AlInN2 [Pmc21] by PBEsol, with HSE06's band energies → relative contribution of acoustic phonons to the resistivity for conduction electrons, to the nearest 5 per cent 25 %, electron transport relaxation time τe 100 fs, μn from full matrix elements, maximum over axes 880 cm²/(V s), abs(S) at ne = 10¹⁸ cm⁻³ (same model) 260 μV K⁻¹, m*_DOS (electrons, HSE06 bands) 0.22 m0, weighted electron mobility μ(m*_DOS/me)^(3/2) 83 cm²/(V s)
Ge2I3La4 [P-3m1] by rev-vdW-DF2 → E_f -1.2 eV atom⁻¹
Ba2O6ReY [Fm-3m] by r2SCAN (remark: the magnetic order is undecided) → maximum local magnetic moment 0.92 μ_B, saturation magnetization 0.16 T, absolute spin polarisation at the Fermi level 100 %, energetic preference for ferromagnetism over the lowest-lying alternative ordering 2 meV per magnetic atom; vs expt.: ordered moment 0.47 μB (powder, for Re, 6 K, elastic neutron scattering)
chalcopyrite CuGaSe2, temperature: 300, bands: hse06, carriers: electrons, doping: 19 by phonons at Γ and the response to a field (r2SCAN) → relative permittivity εr (static, AMSET input) 12.0, ħω_po 30 meV
In7La3Ni2 [Cmmm] by r2SCAN → E_f -0.5 eV atom⁻¹
Co2ZnZr2 [Immm] by r2SCAN+rVV10 → spin polarization of the current (negative for minority spin) 0.00 %, square root of the Fermi-surface average of v_F² 3.27 10⁵ m/s, lowest intraband plasma frequency over all polarization directions 2.33 eV, ρλ figure of merit 17.7 10⁻¹⁶ Ω m², minimum ρλ over the transport axes 12.7 10⁻¹⁶ Ω m², highest ρλ among the transport axes 27.9 10⁻¹⁶ Ω m²
KPaO3 [Pm-3m] by a photodiode's simulation (drift-diffusion, with HSE06's gap and AMSET on r2SCAN's bands) (remark: for evenly absorbed light, since the calculation absorbs none) → photodiode cut-off frequency 0.63 GHz, saturation current density J_sat 398.6 A/cm²
SrTeO4 [Pbcn] by HSE06 → computed min. direct gap 4.38 eV
SbSn3Te2 [Immm] by r2SCAN+rVV10 → shear elastic modulus 25 GPa, Young modulus 65 GPa
Tl3NbO4 [Imm2] by r2SCANh → high-frequency dielectric constant ε∞ 4.58, frequency of the lowest-lying optic mode at the zone centre 21 cm-1, highest zone-centre phonon wavenumber with the longitudinal-optical (LO) correction 843 cm-1
CaGe2O5 [P-1] by Boltzmann equation in r2SCAN → fraction of the phonon thermal conductivity carried by interband tunneling at room temperature (r2SCAN BTE) 6.93 %, anisotropy factor κ_lat(max)/κ_lat(min) at room temperature from the BTE with the r2SCAN meta-GGA 1.41, minimum principal component of κph(300 K) from the BTE at the r²SCAN level 6.40 W m⁻¹ K⁻¹, mean relative phonon linewidth at room temperature (BTE, r2SCAN) 1.69 %, Tr(κL)/3 (r2SCAN, T = 300 K) 7.56 W m⁻¹ K⁻¹
Ca2N2Pt [Immm], (011) face by r2SCAN → surface energy 0.9 J m-2